Within r2SCAN meta-GGA, Cu₂GaInO₄ in R3̄m (superlattice with a 2 + 2 repeat) is found to have an energy of formation of -1.4 eV per atom.
Within PET-MAD-S 1.6 (machine-learned potential), GeRu₂Si in Fm3̄m (superlattice with a 1 + 1 repeat) is found to have a volume of 13 Å³ per atom.
Within DFT-LDA, O₃SiZn in R3c is found to have a theoretical band gap of 3.7 eV.
Within PBEsol+SOC, CoNi in P4/nmm (superlattice with a 4 + 4 repeat) is found to have a theoretical band gap of 0.0 eV.
C₃N₆Y₂ in C2/m was studied in PET-OMAD-S (machine-learned potential), where its shear modulus (Hill average) equals 44.73 GPa, its Young's modulus (Hill average) equals 117.5 GPa, its Poisson's ratio (Hill average) equals 0.313, its longitudinal speed of sound in a polycrystal equals 6.763 km/s, its transverse speed of sound in a polycrystal equals 3.526 km/s and its elastic Debye temperature equals 506.1 K.
ReAlSi in P4/nmm was studied in r2SCAN-L (remark: doubtful), where its hole mass (harmonic mean over directions) equals 0.299 m_e.
Zr4CN2 in I-4m2 was studied in PET-MAD-S 1.6 (machine-learned potential), where its volume equals 14 Å³ per atom.
CuNiRh₈ in P4/nmm (superlattice with a 2 + 2 repeat) was studied in DFT (PBEsol), where its energy of formation equals 0.0 eV per atom.
In experiments on S2Si (I-42d), the volume is 21.34 Å³/atom (diffraction). CdI2-type S₂Si was studied in HSE06+D3, where its volume equals 18 Å³ per atom.
Within r2SCAN meta-GGA, CaUSi4 in I-4m2 (1 + 1 superlattice) (remark: doubtful: it relaxed to a cell whose proportions differ from the given one's by over 8%) is found to have a net moment of 0.5 μB per atom.
CMgNb₂ in R3̄m was studied in optB86b-vdW, where its theoretical band gap equals 0.0 eV.
GePtSn₂Sr in I4mm was studied in PET-OMAD-S (machine-learned potential), where its volume equals 24 Å³ per atom.